[LDA] ZnGa2SiO6 [I4/m] (remark: doubtful): directional harmonic mean hole mass ⟨1/m_h*⟩⁻¹ = 1.501 m_0
[PBE+D3(BJ)] WVN2Se2 [No. 123], ε_biax = -1.5% in the (001) plane: magnetization M = 0.1 μB/atom
[MACE-MPA-0+D3(BJ) (machine-learned potential)] AlGa7N8 [No. 8], [010] axis strained uniaxially by -1%: E(ε) − E(0) = 0.964 meV per atom, uniaxial stress σ (positive in tension) = -2.746 GPa
[PBEsol] YLa3C [No. 221]: ΔE_f = 0.1 eV per atom
[Stillinger-Weber (force field)] ZnHgCd2Se4 [No. 8], ε_biax = -2% in the (001) plane: cell volume per atom = 26 Å^3/atom
[PBE] NiCoFe2 [No. 123]: ΔE_f = 0.0 eV per atom
[PBE] Co3Fe [Pm-3m] (remark: doubtful): ⟨v_F⟩ = 3.012 10⁵ m/s
[PET-OMat-S (machine-learned potential)] MoMg2B6 [No. 191]: Voigt–Reuss–Hill shear modulus = 141.7 GPa, modulus of elasticity (Hill average) = 339.6 GPa, elastic constant C11 = 507.8 GPa, elastic constant C12 = 67.34 GPa, elastic constant C13 = 68.92 GPa, elastic constant C33 = 305.4 GPa
[PBEsol] InGaAlN3 [P3m1], +2.25% biaxial strain in the (0001) plane: cell volume per atom = 13 Å^3/atom
[PBEsol] Nb7HfN8 [No. 65]: density of electronic states g(E) within roughly 0.4 eV on either side of the Fermi level = 0.435 states/eV per atom
[rSCAN] B2 NiMn [Pm-3m]: cell volume per atom = 12 Å^3/atom [experiment: volume 13.23 Å³/atom (diffraction)]
[r2SCAN] ReRu [P3m1]: density of electronic states g(E) within roughly 0.2 eV on either side of the Fermi level = 0.717 states/eV per atom
[r2SCAN] LiNa5S6 [No. 38], ε_biax = -0.75% in the (001) plane: calculated band-gap energy = 1.0 eV
[PBEsol] Ga3AlCdMgO8 [No. 160]: cell volume per atom = 11 Å^3/atom
[rSCAN] LiY2Si2 [P4/mbm]: calculated band-gap energy = 0.0 eV
[PBEsol] δ-ZnCl2: distance from Zn to its farthest first-shell neighbor = 2.272 Å
[PBE] In4BaSi3 [No. 123]: D_calc = 5.352 g/cc, mean distance to the closest neighbouring atom = 2.872 Å, lattice parameter a = 4.766 Å, lattice constant c = 9.298 Å, average In-site bond length (11 nearest neighbors) = 3.296 Å
[LDA] MgCdTe2 [P3m1], +3% shear strain between [1-100] and [0001]: directional harmonic mean hole mass ⟨1/m_h*⟩⁻¹ = 0.260 m_0, E(ε) − E(0) = 1.041 meV per atom, shear stress τ = 0.339 GPa
[PBEsol] marcasite-type OsSb2, [100] axis strained uniaxially by -1%: lowest zone-center optical phonon frequency (negative if imaginary) = 93.73 cm⁻¹
[SevenNet-l3i5 (machine-learned potential)] Sn2AgNi2 [No. 156]: Voigt–Reuss–Hill shear modulus = 27.86 GPa, modulus of elasticity (Hill average) = 76.41 GPa, elastic constant C11 = 139.5 GPa, elastic constant C12 = 91.00 GPa, elastic constant C13 = 70.78 GPa, elastic constant C33 = 148.0 GPa
[r2SCAN] Ti2ScRbO6 [No. 121], at 2.5 GPa: volume change = -1.270 %
[PET-MAD-S 1.6 (machine-learned potential)] Au2P3 [No. 12], [010] axis strained uniaxially by -0.8%: E(ε) − E(0) = 0.315 meV per atom, uniaxial stress σ (positive in tension) = -0.619 GPa
[HSE06@PBE] Al2Ga5InSe8 [No. 156]: calculated lowest direct band-gap energy E_dir = 1.595 eV
[r2SCAN] chalcopyrite GaAgSe2 [No. 122]: cell volume per atom = 25 Å^3/atom [experiment: volume 24.26 Å³/atom (diffraction)]
[PBEsol] TiGe2O6 [No. 5]: D_calc = 3.499 g/cc, mean distance to the closest neighbouring atom = 1.754 Å, lattice parameter a = 9.530 Å, unit-cell parameter b = 4.983 Å, lattice constant c = 5.780 Å, ∠(a, c) of the conventional cell = 91.51 °
[PBEsol] Cr2Cu2PAs [No. 99]: lattice parameter a = 3.476 Å, lattice constant c = 6.364 Å, D_calc = 7.278 g/cc, mean distance to the closest neighbouring atom = 2.379 Å, shortest bond length from Cu to its first coordination sphere = 2.425 Å, distance from Cu to its farthest first-shell neighbor = 2.946 Å
[PBE] ZrSnPb2S2O4 [No. 87] (remark: doubtful: it includes the strain energy of another functional's geometry): ΔE_f = -1.4 eV per atom
[r2SCAN] Au3Cu5O4 [C2]: avg. 1NN shell distance (Au site) = 2.197 Å
[PBEsol] SnPbSSe [No. 38], at 2 GPa: cell volume per atom = 24 Å^3/atom
[mBJ] CuBiSrO3 [No. 63]: calculated lowest direct band-gap energy E_dir = 1.638 eV
[LAK] siderite (FeCO3) [R-3c], +1.6% biaxial strain in the (0001) plane: magnetization M = 0.8 μB/atom
[AM05] MoW3O12 [No. 75], ε_biax = -3.6% in the (100) plane: CBM effective mass = 0.22 m_0